First-principles data

1. cubic TiC: LAK Hill-averaged Poisson ratio 0.201, polycrystalline P-wave velocity 10.46 km s⁻¹, polycrystalline shear wave velocity 6.398 km s⁻¹, elastic Debye temperature θ_D 965.0 K [measured: Poisson's ratio = 0.191 (NaCl type, 293 K), longitudinal speed of sound = 10.12 km/s (ceramic, ultrasonic pulse-echo), transverse speed of sound = 6.1 km/s (ceramic, 96% dense, pulse-echo ultrasonic), Debye temperature = 845 K (calorimetric)]
2. zinc-blende CdTe: DFT-PBE Hill-averaged Poisson ratio 0.333, polycrystalline P-wave velocity 3.118 km s⁻¹, polycrystalline shear wave velocity 1.562 km s⁻¹, elastic Debye temperature θ_D 157.4 K [measured: Poisson's ratio = 0.4, longitudinal speed of sound = 3.4 km/s (zincblende, 300 K), transverse speed of sound = 1.7 km/s (zincblende, 300 K), Debye temperature = 158 K (from elastic constants, from measured elastic constants)]
3. Cr6CdGe (#200): DFT-PBEsol Hill-averaged Poisson ratio 0.288, polycrystalline P-wave velocity 6.477 km s⁻¹, polycrystalline shear wave velocity 3.534 km s⁻¹, elastic Debye temperature θ_D 506.9 K
4. hcp Ni (P63/mmc): DFT-PBE Hill-averaged Poisson ratio 0.325, polycrystalline P-wave velocity 5.790 km s⁻¹, polycrystalline shear wave velocity 2.947 km s⁻¹, elastic Debye temperature θ_D 443.4 K [measured: Ni (Fm-3m): longitudinal speed of sound = 5850 m/s, transverse speed of sound = 3000 m/s, or 3 km/s (298 K), Debye temperature = 440 K (calorimetric, fit at T near theta/2); Ni (fcc, Fm-3m): Poisson's ratio = 0.3]
5. cubic perovskite RbPbBr3: DFT-PBEsol Hill-averaged Poisson ratio 0.333
6. half-Heusler TiPtGe (#216): DFT-PBE Hill-averaged Poisson ratio 0.328, polycrystalline P-wave velocity 4.872 km s⁻¹, polycrystalline shear wave velocity 2.465 km s⁻¹, elastic Debye temperature θ_D 314.4 K
7. AuCu3-type YIn3 (Pm-3m): DFT-PBEsol Hill-averaged Poisson ratio 0.291, polycrystalline P-wave velocity 3.725 km s⁻¹, polycrystalline shear wave velocity 2.021 km s⁻¹, elastic Debye temperature θ_D 234.1 K
8. AuCu3-type ScIn3 (Pm-3m): optB86b-vdW Hill-averaged Poisson ratio 0.325, polycrystalline P-wave velocity 3.618 km s⁻¹, polycrystalline shear wave velocity 1.843 km s⁻¹, elastic Debye temperature θ_D 217.2 K
9. NiZrF6 (#225): DFT-PBE Hill-averaged Poisson ratio 0.316, polycrystalline P-wave velocity 6.232 km s⁻¹, polycrystalline shear wave velocity 3.233 km s⁻¹, elastic Debye temperature θ_D 423.5 K
10. cubic Laves phase LaAl2: DFT-PBE Hill-averaged Poisson ratio 0.217, polycrystalline P-wave velocity 5.226 km s⁻¹, polycrystalline shear wave velocity 3.142 km s⁻¹, elastic Debye temperature θ_D 366.0 K [measured: Debye temperature = 352 K (calorimetric, low-temperature heat capacity)]
11. Si7Ge (P-43m): DFT-r2SCAN Hill-averaged Poisson ratio 0.215, empirical-model Hv 10.06 GPa, polycrystalline P-wave velocity 8.191 km s⁻¹, polycrystalline shear wave velocity 4.936 km s⁻¹, elastic Debye temperature θ_D 594.4 K
12. rock-salt NaCl (#225): PBEsol+SOC Hill-averaged Poisson ratio 0.254, polycrystalline P-wave velocity 4.585 km s⁻¹, polycrystalline shear wave velocity 2.632 km s⁻¹, elastic Debye temperature θ_D 310.6 K [measured: Poisson's ratio = 0.25 (cubic, polycrystal, 293 K), longitudinal speed of sound = 4.528 km/s (NaCl structure, polycrystal, derived from elastic constants and density, VRH average), transverse speed of sound = 2.58 km/s (halite, 298 K, isotropic average from elastic moduli), Debye temperature = 281 K (representative value)]
13. BaCaZr2O6 (#225): DFT-PBEsol Hill-averaged Poisson ratio 0.262, polycrystalline P-wave velocity 7.382 km s⁻¹, polycrystalline shear wave velocity 4.195 km s⁻¹, elastic Debye temperature θ_D 573.0 K
14. double perovskite Cs2NaInCl6: DFT-PBEsol Hill-averaged Poisson ratio 0.267, polycrystalline P-wave velocity 3.290 km s⁻¹, polycrystalline shear wave velocity 1.855 km s⁻¹, elastic Debye temperature θ_D 200.5 K
15. fluorite HfO2: DFT-PBEsol Hill-averaged Poisson ratio 0.333, polycrystalline P-wave velocity 5.791 km s⁻¹, polycrystalline shear wave velocity 2.899 km s⁻¹, elastic Debye temperature θ_D 439.9 K [measured: HfO2 (P21/c): Debye temperature = 484 K (polycrystal, from elastic constants, from sonic-resonance elastic moduli); HfO2 (phase not stated): Poisson's ratio = 0.2]
16. rock-salt HfC: DFT-PBE Hill-averaged Poisson ratio 0.196, polycrystalline P-wave velocity 6.201 km s⁻¹, polycrystalline shear wave velocity 3.811 km s⁻¹, elastic Debye temperature θ_D 538.9 K [measured: Poisson's ratio = 0.166 (NaCl type, 298 K, sample density 11.94 g/cm3, not fully dense), Debye temperature = 553 K (from elastic constants, per gram-atom basis, average or preferred value)]